First-principles data

- C12H12S4 (P21/c, monoclinic), at 4 GPa: TASK electron effective mass 4.79 m_e
- Ga7PAs2Sb4 (R3m, rhombohedral): r2SCAN cell parameter a 4.184 Å, c lattice constant 71.68 Å, mass per unit volume 5.298 g/cm^3, mean NN distance 2.513 Å
- Ba2SrCdTe4 (P2/m): r2SCAN mean bond length between the Cd site and its 6 nearest neighbours 3.212 Å
- Pd2Co3Ni2 (R3m): PBEsol cell parameter a 2.572 Å, c lattice constant 43.32 Å, mass per unit volume 10.17 g/cm^3, mean NN distance 2.473 Å, distance from cobalt to the closest atom in its first coordination shell 2.414 Å, longest Co bond length in the first coordination shell 2.626 Å
- Zr2PdAu3Al2 (P3m1, trigonal): r2SCAN+rVV10 density of states N(E) averaged over approximately EF ± 0.2 eV 0.488 states/eV per atom
- W5Ge3 (I4/mcm, tetragonal), sheared by +1.5% between the [100] and [001] axes: r2SCAN density of states N(E) averaged over approximately EF ± 0.4 eV 0.580 states/eV per atom, E(ε) − E(0) 0.840 meV atom⁻¹, shear stress τ 1.197 GPa
- Mo3S4 (R-3, rhombohedral), at 6 GPa: non-SCC DFTB+LJ (tight binding) volume per atom 20 Å3/atom; vs experimental value: Mo3S4 (R-3) at ambient pressure: volume = 18.99 Å³/atom (diffraction)
- B1 sodium fluoride, biaxial ε∥ = -0.8%, (001) plane: PBEsol hole eff. mass (directional harmonic avg.) 2.311 m_e, E(ε) − E(0) 0.883 meV atom⁻¹, average in-plane stress (tensile positive) -0.996 GPa
- RePd12 (Im-3, cubic): PBEsol Voigt-Reuss-Hill Poisson ratio ν_VRH 0.361, polycrystalline longitudinal sound velocity 4.699 km s⁻¹, polycrystalline transverse sound velocity 2.190 km s⁻¹, elastic-constant Debye temperature TD 297.2 K
- NaCaTlSn (F-43m, cubic): r2SCAN theoretical lowest direct band-gap energy E_dir 0.415 eV
- trirutile Ta2VO6, biaxial ε∥ = +3%, (001) plane: MACE-MPA-0 (machine-learned potential) (remark: not the ground state) volume per atom 13 Å3/atom; vs experimental value: unstrained Ta2VO6 (P42/mnm): volume = 11.05 Å³/atom (diffraction)
- Ni3Ag2Cu2 (C2/m, monoclinic): HSE12s (remark: doubtful: the cell isn't fully relaxed) volume per atom 14 Å3/atom